Calculated properties

At the DFT (PBEsol) level, Sr2CuPd3P4 in P-4m2 (+3% (001) biaxial strain) (remark: doubtful) shows an electronic density of states near the Fermi level (within about 0.2 eV) of 0.401 states/eV per atom and a strain energy of 13.75 meV per atom.
According to rSCAN, Ba3HfMn2O9 in P3m1 (remark: doubtful) has a m_e* of 0.59 m0.
According to PET-OMAD-S (machine-learned potential), Cu3Au-type TiPt3 (uniaxial [110] strain of -2%) has a V/N of 14.7 A^3/atom. As measured, unstrained TiPt3 (Pm-3m) has a volume of 14.80 Å³/atom (diffraction).
At the GFN1-xTB (tight binding) level, Pb7STe6 in C2/m (+0.5% (001) biaxial strain) shows a strain energy of 0.560 meV per atom and a direction-averaged in-plane stress σ_ip (positive for tension) of 0.620 GPa.
According to HSE03, Co3Ni2Cu2 in C2/m has a net magnetic moment μ of 1.09 μB/atom.
According to DFT (r2SCAN), In3GaTe3Se in Cm has an electronic density of states near the Fermi level (within about 0.2 eV) of 0.397 states/eV per atom.
According to DFT (PBEsol), Sn5Ge4Si3 in P3m1 has a ΔH_f of 0.13 eV per atom.
According to r²SCAN+rVV10, SnHfMoSe6 in P3m1 has a mass per unit volume of 6.681 g/cc, an average nearest-neighbor distance of 2.639 angstrom, a lattice parameter a of 3.667 angstrom, a unit-cell edge length c of 18.51 angstrom and a mean bond length between the Hf site and its 6 nearest neighbours of 2.651 angstrom.